First-principles data

Mo2Co3Ni3 (P4mm)
functional: SCAN
density of states within about 0.2 eV of the Fermi energy: 1.119 states/eV per atom

monoclinic Cd3 Se2 Te2 Zn1 (Cm, no. 8)
functional: GLLB-SC
calculated smallest direct gap: 1.110 eV

alpha-WB, ε_[001] = -1.5%, uniaxial
functional: PET-OMAD-S (machine-learned potential)
volume per atom: 10.2 Å³/atom
experiment: unstrained WB (I41/amd): volume 10.27 Å³/atom (diffraction)

α-GaN, +3% (0001) biaxial strain
functional: Tersoff (force field)
volume per atom: 11.9 Å³/atom
experiment: unstrained GaN (P63mc): volume 11.52 Å³/atom (diffraction)

cubic Al1 H4 Li1 (P-43m, no. 215), +1.5% (110) biaxial strain
functional: GGA-PBEsol
calculated band-gap energy: 3.54 eV

bcc Rb
functional: rev-vdW-DF2
elastic stiffness coefficient c44: 2.18 GPa
Poisson's ratio (Voigt–Reuss–Hill average): 0.401
experiment: C44 1.71 GPa (cubic, single crystal, 170 K), Poisson's ratio 0.352 (Voigt-Reuss-Hill average of measured elastic constants)

beta-WSi2, +2.4% (0001) biaxial strain
functional: SevenNet-l3i5 (machine-learned potential)
lowest Γ-point phonon frequency excluding acoustic modes (imaginary reported as negative): 87.59 cm⁻¹

monoclinic C4 Ta1 Ti2 V1 (C2/m, no. 12), -4.5% (001) biaxial strain
functional: GGA-PBEsol
largest Ti–ligand distance in the first coordination shell: 2.228 Å
strain along the (001) plane normal: 2.668 %

tetragonal ordered Zn0.25Cd0.75Se (I-42m, no. 121), ε_[110] = -2.4%, uniaxial
functional: PBE+D3(BJ)
unit-cell parameter a: 6.363 Å
length of lattice vector c: 9.244 Å
theoretical density: 6.380 g/cm^3
⟨dNN⟩: 2.616 Å
shortest Zn–neighbor distance in the first coordination shell: 2.546 Å
largest Zn–ligand distance in the first coordination shell: 2.571 Å

orthorhombic O5 Sn1 W1 (Pmc2_1, no. 26)
functional: GGA-PBEsol
average electron effective mass: 0.55 m0

1T-HfS2 (P-3m1), -1.5% biaxial strain in the (0001) plane
functional: PBE0
calculated band-gap energy: 2.25 eV
experiment: unstrained HfS2 (CdI2-type layered hexagonal, P-3m1): band gap 2.01 eV (single crystal, 300 K, optical absorption)

B2 PdAl (Pm-3m, no. 221)
functional: DFT-LDA
volume per atom: 13.8 Å³/atom

Mg2CdZnS4 (Pm)
functional: PET-OMat-S (machine-learned potential)
lowest Γ-point phonon frequency excluding acoustic modes (imaginary reported as negative): 55.88 cm⁻¹

tetragonal S1 Se1 Sn3 Te1 (I4mm, no. 107)
functional: GGA-PBEsol
theoretical density: 6.036 g/cm^3
⟨dNN⟩: 2.837 Å
unit-cell parameter a: 4.252 Å
length of lattice vector c: 18.10 Å
average first-shell bond length around the Sn site: 2.986 Å

hexagonal DyH3O3 (P6_3/m, no. 176)
functional: GGA-PBE
total magnetic moment per atom: 0.71 μ_B/atom
experiment: net moment 1.37 μB/atom (along c, by magnetisation measurements, on a single crystal)

trigonal ordered Sn1.5Ge0.5C (P3m1, no. 156)
functional: GGA-PBE
volume per atom: 20.4 Å³/atom

monoclinic K1 Sb1 Se2 (P2/c, no. 13), ε_[001] = +3%, uniaxial
functional: GGA-PBE
average electron effective mass: 0.39 m0

monoclinic Cr1 Te4 V1 (P2/m, no. 10)
functional: MACE-MPA-0 (machine-learned potential)
remark: doubtful: it includes the strain energy of another functional's geometry
E_form: -0.25 eV/atom

Ba2PSbSe6 (Fm-3m)
functional: MACE-MPA-0 (machine-learned potential)
volume per atom: 28.4 Å³/atom

Li4CuCoO4 (P2/m)
functional: RPBE
calculated band-gap energy: 0.00 eV

SiGe3C4 (P-43m), +2% uniaxial strain along [001]
functional: GW (G₀W₀@PBE)
calculated smallest direct gap: 2.280 eV

Hf1 Mo1 S4, 2D slab, both in-plane lattice constants changed by +2.25%
functional: GGA-PBEsol
calculated band-gap energy: 0.00 eV

rhombohedral Ag2 Cr1 I6 O18 (R-3, no. 148)
functional: PBE+U
volume per atom: 15.4 Å³/atom

hexagonal Ge1 Ru2 (P6_3/mmc, no. 194), at p = 4.5 GPa
functional: DFT-LDA
total magnetic moment per atom: 0.12 μ_B/atom

trigonal Cd3 S3 Se1 Zn1 (P3m1, no. 156)
functional: GGA-PBEsol
E_form: -0.63 eV/atom

monoclinic La3 O14 Sn1 V5 (C2, no. 5)
functional: PBE+U
E_form: -2.87 eV/atom

HfSnSeS3, sheet, +1.6% uniaxial strain in its plane, at right angles to a shortest lattice vector
functional: revPBE
E_vac − E_VBM: 6.39 eV

Sr2PdO3 (Immm), +1% uniaxial strain along [001]
functional: HSE06@PBE
calculated band-gap energy: 1.89 eV

Nowotny–Juza LiZnP, +2.25% strain along the [110] axis, no transverse cell relaxation
functional: GGA-PBE
remark: doubtful
average electron effective mass: 0.33 m0

monoclinic Al5 Co2 (C2/m, no. 12), +0.8% (100) biaxial strain
functional: DFT-LDA
density of states within about 0.2 eV of the Fermi energy: 0.417 states/eV per atom
energy relative to the unstrained structure: 1.437 meV per atom
⟨σ∥⟩ (tension positive): 2.176 GPa

dyscrasite (Ag3Sb) (Pmm2, no. 25), ε_[100] = -1.6%, uniaxial
functional: r2SCAN meta-GGA
volume per atom: 19.6 Å³/atom
experiment: unstrained Ag3Sb (Pmm2): volume 18.69 Å³/atom (diffraction)

CuCo2InO4 (C2/m)
functional: GGA-PBEsol
shortest Cu–neighbor distance in the first coordination shell: 2.043 Å
largest Cu–ligand distance in the first coordination shell: 2.043 Å